Simulation summary

When Pt2Te3 (R-3m) is measured, the volume is 23.54 Å³/atom (diffraction).
Q: What does PBEsol give for Pt2Te3 in R-3m?
A: The mean atomic volume is 23.4 Å³/atom.